DFT results

ZnAlAsS (space group Pmn2₁) | r²SCANh | static dielectric constant 9.3
defect chalcopyrite CdAl₂S₄(100) surface (space group I4̄) | r²SCAN+rVV10 | ionization potential 6.65 eV
LaMn₂Ni₃ (space group P6/mmm) | r²SCAN+DMFT at 600 K with a fixed double counting, paramagnetic, from the conductivity under 0.5 eV | plasma energy of the conductivity under 0.5 eV by DMFT 3.96 eV
TlCuPSe₃ (space group P2₁/c) | perturbation theory (r²SCAN) | electronic permittivity, as AMSET was given it 8.4
Y5S6 (space group C2/m) | r²SCAN+rVV10 | bulk modulus 81 GPa
ZrFe₃Si₂(101̄1) surface (space group P6/mmm) | r2SCAN | surface energy 2.33 J/m2
MgMnP₂O₇ (space group C2) | Boltzmann equation in r²SCAN+U (remark: without scattering by spins) | ratio of the best direction's lattice thermal conductivity to the worst's at 300 K by the Boltzmann equation in r2SCAN+U 1.29 | lattice thermal conductivity in its worst direction at 300 K by the Boltzmann equation in r2SCAN+U 1.93 W/(m K) | mean lattice thermal conductivity in r2SCAN+U at 300 K 2.17 W/(m K)
CeMn₄Al₈ (space group I4/mmm) | r2SCAN | largest atomic moment 2.89 μB | magnetisation 0.00 T | size of the spin polarisation at Fermi level 0.00 %
RbVO₃ (space group Pbcm) | HSE06 | calculated least direct gap 4.72 eV [experiment: band gap 3.1 eV (powder, 295 K, diffuse reflectance)]
monoclinic RbTaO₃ (space group C2/m) | HSE06 | calculated band gap 5.16 eV
ThCr₂Si₂C(001) surface (space group P4/mmm) | r2SCAN | work function 2.88 eV
AgInTeS (space group I2₁2₁2₁) | at 0 K, r²SCAN | largest clamped Pockels coefficient r 5.45 pm/V | largest clamped n³r over the permittivity along the field 11.01 pm/V | clamped n³r in the best direction 127.0 pm/V
SrTeO₄ (space group P2₁/c) | r²SCAN+rVV10 | density 5.14 g/cm³ | cohesive energy 4.66 eV/atom
Mn₃WO₆(011̄2) surface (space group R3̄) | r²SCAN+U | ionization potential 4.67 eV
AgCrF₆ (space group P1̄) | HSE06 | calculated least direct gap 2.45 eV
Sc₂TcGe₂ (space group P4/mbm) | isotropic Eliashberg theory in r²SCAN | superconducting temperature by isotropic Eliashberg theory in r2SCAN, with any correction for spin-orbit coupling 2.1 K
Be₄Te₃Se(114) surface (space group P4̄m2) | r²SCAN+rVV10 | ionization potential 5.63 eV
CuV2O6 (space group P-1) | r2SCAN | density 3.93 g/cm³ | energy above competing phases -5 meV/atom | cohesive energy 5.49 eV/atom
Ni₂Ru (space group Immm) | OFR2 (remark: the magnetic order is undecided) | largest atomic moment 0.37 μB | magnetisation 0.32 T | size of the spin polarisation at Fermi level 23 % | lead of parallel spins over the best other order 3 meV per magnetic atom
chalcopyrite AgInTe₂ | r2SCAN | lattice thermal conductivity in its best direction at 300 K by the Boltzmann equation in r2SCAN 2.01 W/(m K)
Cu₅Ge₃ (space group P6₃/mcm) | r²SCAN+rVV10, with independent particles | film's extinction coefficient k at 193 nm 2.14 | film's refractive index n at 193 nm 1.15 | thickness for an optical density of 3 at 193 nm 52 nm
TlPt₂Se₃ (space group P3̄m1) | r2SCAN | bulk modulus 32 GPa
In₂AlSb₃ (space group I4̄m2) | r²SCAN+rVV10 | lattice thermal conductivity along a at 300 K by the Boltzmann equation in r2SCAN 13.62 W/(m K) | lattice thermal conductivity along b at 300 K by the Boltzmann equation in r2SCAN 13.62 W/(m K) | lattice thermal conductivity along c at 300 K by the Boltzmann equation in r2SCAN 8.02 W/(m K) | free path beyond which half of the heat is carried at 300 K by the Boltzmann equation in r2SCAN 237.1 nm | mean lattice thermal conductivity with one isotope of each element at 300 K by the Boltzmann equation in r2SCAN 11.82 W/(m K) | share of the heat-carrying phonons' scattering that is by four-phonon collisions at 300 K by the Boltzmann equation in r2SCAN 20.2 %
CdMnSn₂O₆ (space group R3) | HSE06 | calculated band gap 1.92 eV